Calculated properties

SnWO5 [Pm, monoclinic], +5.4% shear strain between [100] and [010]; LDA (remark: doubtful: the cells may differ in a second way, such as a distortion that only some of them made, so their differences needn't come from the stated change); mean electron mass 0.51 m_e
hexagonal boron nitride, +1% biaxial strain in the (0001) plane, other dimensions held; rev-vdW-DF2 (remark: doubtful); hole mass (harmonic mean over directions) 1.186 m_e
β-strontium disilicide, +1.5% biaxial strain in the (110) plane; RPBE; volume 24.4 Å³/atom; vs expt.: unstrained SrSi2 (I41/amd): volume 22.63 Å³/atom (diffraction)
ScLuAl2O6 [P21/c, monoclinic]; GGA-PBEsol; calculated band gap 3.04 eV
cubic cesium lead fluoride [Pm-3m, cubic], -1% biaxial strain in the (001) plane; LDA; lowest optical phonon at the zone centre (negative if imaginary) -93.49 cm⁻¹
PtAuIn2Ge2 [R-3m, rhombohedral], on the lattice of PtAuHg2Ge2; GGA-PBE; density of states within about 0.2 eV of the Fermi level 0.390 states/eV per atom
LuAl3C3 [P63/mmc, hexagonal]; GGA-PBE (remark: doubtful: the gap is so narrow that the bands may be crossed or inverted); calculated band gap 0.04 eV
silver sulfide iodide [R32, rhombohedral]; GGA-PBE; volume 24.8 Å³/atom; vs expt.: Ag3SI (R3): volume 23.06 Å³/atom (diffraction)